Task: estimate the DFT-PBEsol result for rhombohedral Cd5S3Se2 [No. 160] (+2% biaxial strain parallel to (0001)).
Answer: hole effective mass (harmonic mean over directions) 0.210 m0, energy difference ΔE with respect to the unstrained lattice 5.494 meV per atom and ⟨σ∥⟩ (tension positive) 1.824 GPa

Task: estimate the DFT-PBE result for rock-salt NaF [No. 225].
Answer: calculated smallest direct gap 6.326 eV
Measurements on it find a band gap of 12.0 eV (298 K, approximate value).

Q: What does PBE+D3(BJ) give for orthorhombic SbSBr [No. 62] (+2.4% (100) biaxial strain, out-of-plane dimension fixed)?
A: The calculated smallest direct gap is 1.748 eV.
Experiment gives unstrained SbSBr (Pnma) a band gap of 2.2 eV.

Q: What does rSCAN give for Tl8SeS4Te3 [Cmm2] (remark: doubtful: it includes the strain energy of another functional's geometry)?
A: The formation energy from the elements is -0.28 eV/atom.

Q: What does DFT-PBEsol give for cubic Ta3SiC4 [No. 215] (uniaxial [001] strain of +1%)?
A: The volume per atom is 13.0 A^3/atom.

Task: estimate the rev-vdW-DF2 result for rhombohedral NbPC [No. 166] (at the lattice parameters of CrPC).
Answer: DOS within ~0.2 eV of EF 0.429 states/eV per atom

Task: estimate the TPSS result for a 2D sheet of GeSSe.
Answer: E_vac − E_VBM 5.63 eV

Task: estimate the SevenNet-0 (machine-learned potential) result for rhombohedral CrFeO3 [No. 161] (remark: without LO-TO splitting).
Answer: highest Γ-point phonon frequency 578 cm^-1

Task: estimate the DFT-PBE result for rhombohedral PtNiSi4 [No. 166] (at the lattice parameters of CoNiSi4).
Answer: DOS within ~0.2 eV of EF 0.287 states/eV per atom

Task: estimate the DFT (LDA) result for monoclinic InBAl2Sb4 [No. 6].
Answer: formation energy from the elements 0.12 eV/atom

Task: estimate the DFT-PBE result for trigonal Al4B4N5As3 [No. 156].
Answer: DOS within ~0.4 eV of EF 0.123 states/eV per atom

Task: estimate the DFT-PBEsol result for cubic TaAl2 [No. 225].
Answer: volume per atom 20.2 A^3/atom